{"formula": "Ga2MoO6", "sg": "P321", "xc": "r2SCAN+U", "bulk elastic modulus [GPa]": 205}
{"formula": "B3 AlSb", "xc": "DFT (r2SCAN)", "bulk elastic modulus [GPa]": 56, "lab value": "bulk modulus 58 GPa (zincblende)"}
{"formula": "LiLuNi2B8", "sg": "Amm2, no. 38", "xc": "DFT (r2SCAN)", "bulk elastic modulus [GPa]": 194}
{"formula": "SrBeF4", "sg": "I41/a, no. 88", "xc": "DFT (r2SCAN)", "bulk elastic modulus [GPa]": 82}
{"formula": "HoAgSiO4", "sg": "Pnma, no. 62", "xc": "DFT (r2SCAN)", "bulk elastic modulus [GPa]": 133}
{"formula": "NaLiZnBr4", "sg": "Pna21", "xc": "r2SCAN+rVV10", "bulk elastic modulus [GPa]": 14}
{"formula": "alpha-BiB3O6", "sg": "C2, no. 5", "xc": "DFT (r2SCAN)", "bulk elastic modulus [GPa]": 52, "lab value": "bulk modulus 38 GPa (high-pressure powder XRD)"}
{"formula": "Mg2PCl", "sg": "Pmc21", "xc": "DFT (r2SCAN)", "bulk elastic modulus [GPa]": 37}
{"formula": "PbZrO3", "sg": "R3c, no. 161", "xc": "DFT (r2SCAN)", "bulk elastic modulus [GPa]": 82, "lab value": "PbZrO3 (orthorhombic perovskite, Pbam): bulk modulus 154 GPa"}
{"formula": "LiLuF4", "sg": "I4/mcm, no. 140", "xc": "DFT (r2SCAN)", "bulk elastic modulus [GPa]": 94, "lab value": "LiLuF4 (tetragonal I4_1/a, I41/a): bulk modulus 85 GPa (Birch-Murnaghan fit to experimental P-V data)"}
{"formula": "Li4PdHg2Cd", "sg": "R3m, no. 160", "xc": "DFT (r2SCAN)", "bulk elastic modulus [GPa]": 45}
{"formula": "RaI2", "sg": "Fm-3m, no. 225", "xc": "r2SCAN+rVV10", "bulk elastic modulus [GPa]": 22}